Computed values

crystal & space group & case & method & remark & result & experiment \\
\hline
ordered Ca$_{0.5}$Ba$_{0.5}$Hf$_{0.5}$Zr$_{0.5}$O$_3$ & #6 & +1% uniaxial strain along [100] & r²SCAN & - & lattice parameter along the a axis 5.902 Å; b-axis lattice constant 4.115 Å; c-axis lattice parameter 5.840 Å; theoretical density 6.360 g/cc; mean NN distance 2.150 Å; shortest O–X distance (X in the first shell) 2.019 Å & - \\
bismuth-I & - & -0.5% biaxial strain in the (0001) plane & r²SCAN & - & lattice parameter along the a axis 4.512 Å; c-axis lattice parameter 12.47 Å; theoretical density 9.473 g/cc; mean NN distance 3.067 Å; shortest Bi–X distance (X in the first shell) 3.067 Å; maximum distance from Bi to its first-shell neighbors 3.637 Å & unstrained Bi (hexagonal axes, R-3m): a = 4.546, c = 11.862 Å (298 K, asymmetric X-ray film method); unstrained Bi (native bismuth, R-3m): density 9.8 g/cm³ \\
CoCuNi$_2$ & #10 & -1.6% uniaxial strain along [010] & GGA-PBEsol & - & lattice parameter along the a axis 4.327 Å; b-axis lattice constant 2.403 Å; c-axis lattice parameter 4.345 Å; theoretical density 9.452 g/cc; mean NN distance 2.403 Å; shortest Ni–X distance (X in the first shell) 2.403 Å & - \\
AgCl$_4$Sb & #2 & - & PBE+D3(BJ) & - & lattice parameter along the a axis 3.350 Å; b-axis lattice constant 6.634 Å; c-axis lattice parameter 7.269 Å; theoretical density 4.157 g/cc; mean NN distance 2.548 Å & - \\
B$_2$NP & #156 & at 2 GPa & rev-vdW-DF2 & - & lattice parameter along the a axis 2.702 Å; c-axis lattice parameter 18.37 Å; theoretical density 2.857 g/cc; mean NN distance 1.689 Å & - \\
InBAsP & Pmn21 & -2.4% biaxial strain in the (001) plane & GGA-PBEsol & - & lattice parameter along the a axis 3.602 Å; b-axis lattice constant 7.415 Å; c-axis lattice parameter 5.430 Å; theoretical density 5.301 g/cc; mean NN distance 2.113 Å; shortest In–X distance (X in the first shell) 2.475 Å & - \\
CHf$_7$N$_6$ & #166 & - & r²SCAN & - & lattice parameter along the a axis 3.203 Å; c-axis lattice parameter 54.92 Å; theoretical density 13.73 g/cc; mean NN distance 2.256 Å; shortest Hf–X distance (X in the first shell) 2.252 Å; maximum distance from Hf to its first-shell neighbors 2.307 Å & - \\
rutile vanadium dioxide & - & - & GGA-PBEsol & - & lattice parameter along the a axis 4.554 Å; c-axis lattice parameter 2.816 Å; theoretical density 4.717 g/cc; mean NN distance 1.913 Å & a = 4.554, c = 2.856 Å (rutile, high-temperature metallic phase), density 4.65 g/cm³ (C4 (rutile type)) \\
NbW$_6$ & #69 & +0.5% uniaxial strain along [001] & GGA-PBE & - & lattice parameter along the a axis 3.194 Å; b-axis lattice constant 4.516 Å; c-axis lattice parameter 31.87 Å; theoretical density 17.28 g/cc; mean NN distance 2.757 Å; shortest W–X distance (X in the first shell) 2.754 Å & - \\
C$_2$SiZr & #186 & - & GGA-PBEsol & - & lattice parameter along the a axis 3.285 Å; c-axis lattice parameter 11.22 Å; theoretical density 4.539 g/cc; mean NN distance 1.972 Å; shortest Si–X distance (X in the first shell) 1.902 Å; maximum distance from Si to its first-shell neighbors 1.977 Å & - \\
CrO$_2$Pd & #12 & -1.5% uniaxial strain along [010] & DFT-LDA & - & lattice parameter along the a axis 4.755 Å; b-axis lattice constant 2.845 Å; c-axis lattice parameter 6.250 Å; theoretical density 7.704 g/cc; mean NN distance 1.939 Å; shortest Cr–X distance (X in the first shell) 1.925 Å & - \\
ordered Hf$_{0.5}$Ti$_{0.5}$O$_2$ & #119 & at 5 GPa & DFT-LDA & - & lattice parameter along the a axis 3.833 Å; c-axis lattice parameter 9.805 Å; theoretical density 6.695 g/cc; mean NN distance 1.948 Å; shortest O–X distance (X in the first shell) 1.938 Å; maximum distance from O to its first-shell neighbors 2.110 Å & Hf0.5Ti0.5O2 (Pbcn) at ambient pressure: density 7.21 g/cm³ \\
S$_3$SiZn & #161 & +2% uniaxial strain along [0001] & GGA-PBE & - & lattice parameter along the a axis 6.061 Å; c-axis lattice parameter 16.57 Å; theoretical density 3.584 g/cc; mean NN distance 2.291 Å; shortest Si–X distance (X in the first shell) 2.256 Å; maximum distance from Si to its first-shell neighbors 2.540 Å & - \\
HfSiO4 & F-43m & at 1.5 GPa & GGA-PBEsol & doubtful & lattice parameter along the a axis 8.146 Å; mean NN distance 1.665 Å & - \\
ordered Cd$_{0.8}$Zn$_{0.2}$Te & #44 & -3% biaxial strain in the (001) plane & r²SCAN & - & lattice parameter along the a axis 4.427 Å; b-axis lattice constant 22.21 Å; c-axis lattice parameter 6.718 Å; theoretical density 5.798 g/cc; mean NN distance 2.745 Å; shortest Te–X distance (X in the first shell) 2.639 Å & - \\
MgPbSSe & #160 & at 4 GPa & GGA-PBE & - & lattice parameter along the a axis 4.033 Å; c-axis lattice parameter 22.01 Å; theoretical density 5.502 g/cc; mean NN distance 2.525 Å; shortest Se–X distance (X in the first shell) 2.552 Å; maximum distance from Se to its first-shell neighbors 2.552 Å & - \\
In4GaSb5 & R3m & -0.5% uniaxial strain along [11-20] & GGA-PBE & - & lattice parameter along the a axis 4.636 Å; c-axis lattice parameter 56.83 Å; theoretical density 5.376 g/cc; mean NN distance 2.814 Å; shortest Ga–X distance (X in the first shell) 2.702 Å; maximum distance from Ga to its first-shell neighbors 2.793 Å & - \\
Be$_3$F$_9$MnRb & #188 & - & PBE+U & - & lattice parameter along the a axis 6.872 Å; c-axis lattice parameter 9.988 Å & a = 6.784, c = 9.855 Å (benitoite type, powder) \\
CdPbSc$_4$ & #187 & +2% uniaxial strain along [1-100] & GGA-PBEsol & - & lattice parameter along the a axis 5.071 Å; c-axis lattice parameter 6.179 Å; theoretical density 6.124 g/cc; mean NN distance 2.953 Å; shortest Pb–X distance (X in the first shell) 2.896 Å; maximum distance from Pb to its first-shell neighbors 3.362 Å & - \\
Cl$_6$Gd$_3$N & #2 & - & PBE+U & - & lattice parameter along the a axis 7.184 Å; b-axis lattice constant 8.266 Å; c-axis lattice parameter 9.942 Å & - \\
Li2AgIn & F-43m & - & GGA-PBEsol & - & lattice parameter along the a axis 6.480 Å; theoretical density 5.775 g/cc; mean NN distance 2.806 Å & a = 6.572 Å (diffraction) \\
Ba$_2$CdMnO$_4$ & #123 & - & GGA-PBEsol & - & lattice parameter along the a axis 3.852 Å; c-axis lattice parameter 9.163 Å; theoretical density 6.179 g/cc; mean NN distance 2.217 Å; shortest O–X distance (X in the first shell) 1.926 Å; maximum distance from O to its first-shell neighbors 1.931 Å & - \\
NbO$_6$SnSrTi & #216 & - & GGA-PBE & - & lattice parameter along the a axis 8.011 Å; theoretical density 5.725 g/cc; mean NN distance 2.163 Å; shortest Sn–X distance (X in the first shell) 2.832 Å; maximum distance from Sn to its first-shell neighbors 2.832 Å & - \\
iron pyrite (FeS$_2$) & - & - & GGA-PBEsol & - & lattice parameter along the a axis 5.328 Å; theoretical density 5.268 g/cc; mean NN distance 2.191 Å & a = 5.409 Å (pyrite), density 5.02 g/cm³ (cubic, 298 K) \\